First-principles data

Compound	Space group	Case	Theory	Remark	Result	experiment
GeAs2Te4	R-3m	Na substituting for Ge, 1 in 4	PBEsol	-	calculated max. energy gap near EF 0.294 eV; calculated E_gap (HOMO-LUMO) 0.000 eV	-
beryllium cadmium selenide (BeCd4Se5)	I-4	-	TASK	-	calculated max. energy gap near EF 2.403 eV; calculated E_gap (HOMO-LUMO) 2.403 eV	-
Al7As2Sb5	P1	neutral As-on-Sb antisite (site 2 of 5), 42-atom cell	BLYP	-	calculated max. energy gap near EF 0.433 eV; calculated E_gap (HOMO-LUMO) 0.433 eV	-
zinc titanium oxide (Zn2TiO4)	Fd-3m	-	HSE06	-	calculated max. energy gap near EF 5.098 eV; calculated E_gap (HOMO-LUMO) 5.098 eV	optical gap = 3.44 eV (cubic inverse spinel, direct Tauc plot, phase assigned within multiphase powder, diffuse reflectance Tauc plot)
Pb6 S1 Se2 Te3	P3m1	substitutional Sb on the Pb site (site 1 of 6), 1 out of 18	HSE06	-	calculated max. energy gap near EF 0.766 eV; calculated E_gap (HOMO-LUMO) 0.000 eV	-
Bi2 Ge1 Sn1 Te5	R3m	substitutional S on the Te site (next to 6 Bi), 1 out of 20	HLE16	-	calculated max. energy gap near EF 0.235 eV; calculated E_gap (HOMO-LUMO) 0.235 eV	-
Ga4 S1 Se1 Te2	-	two-dimensional (2D) nanosheet	PBEsol	-	calculated max. energy gap near EF 1.510 eV; calculated E_gap (HOMO-LUMO) 1.510 eV	-
antifluorite Mg2Ge	Fm-3m	Te substituting for Ge, 1 in 16	HSE06	-	calculated max. energy gap near EF 0.356 eV	undoped Mg2Ge (Fm-3m): band gap = 0.57 eV
MgAg2SiSe4	I-42m	Cu substituting for Ag, 10% Cu	HSE06	-	calculated max. energy gap near EF 1.830 eV; calculated E_gap (HOMO-LUMO) 1.830 eV	-
Cd3 S5 Se1 Zn3	P1	neutral Zn-on-Cd antisite defect (next to 4 S), 24-site supercell	PBE0	-	calculated max. energy gap near EF 2.843 eV; calculated E_gap (HOMO-LUMO) 2.843 eV	-
2H beta-GaSe	-	-	LDA	-	calculated max. energy gap near EF 0.723 eV; calculated E_gap (HOMO-LUMO) 0.723 eV	band gap = 1.98 eV (295 K, optical absorption)
As4 Be2 Ge1 Sn1	I-4	substitutional Si on the Ge site, 1 out of 4	HSE06	-	calculated max. energy gap near EF 1.361 eV; calculated E_gap (HOMO-LUMO) 1.361 eV	-
LiHZnCO4	Pmn2_1	substitutional P on the O site (site 3 of 4), 1 out of 16	DD-RSH-CAM	doubtful	calculated max. energy gap near EF 4.268 eV	-
Ge4 Si1	C2/m	-	PBEsol	-	calculated max. energy gap near EF 0.312 eV; calculated E_gap (HOMO-LUMO) 0.312 eV	Ge0.8Si0.2 (alloy, Fd-3m): band gap = 0.86 eV (single crystal)
radium iron tantalum oxide (Ra2FeTaO6)	Fm-3m	substitutional Cl on the O site, 1 out of 24	CAM-B3LYP	not the ground state; doubtful	calculated max. energy gap near EF 2.697 eV	-
Sr2SnO4	Cmce	In substituting for Sn, 1 in 4	B1WC	-	calculated max. energy gap near EF 3.440 eV; calculated E_gap (HOMO-LUMO) 0.000 eV; net spin magnetization integrated over the cell 1 μB; highest spin magnetic moment among all atomic sites 0.188 μB	undoped Sr2SnO4 (Cmce): optical gap = 4.6 eV (roughly, at an unstated temperature, by optical absorption)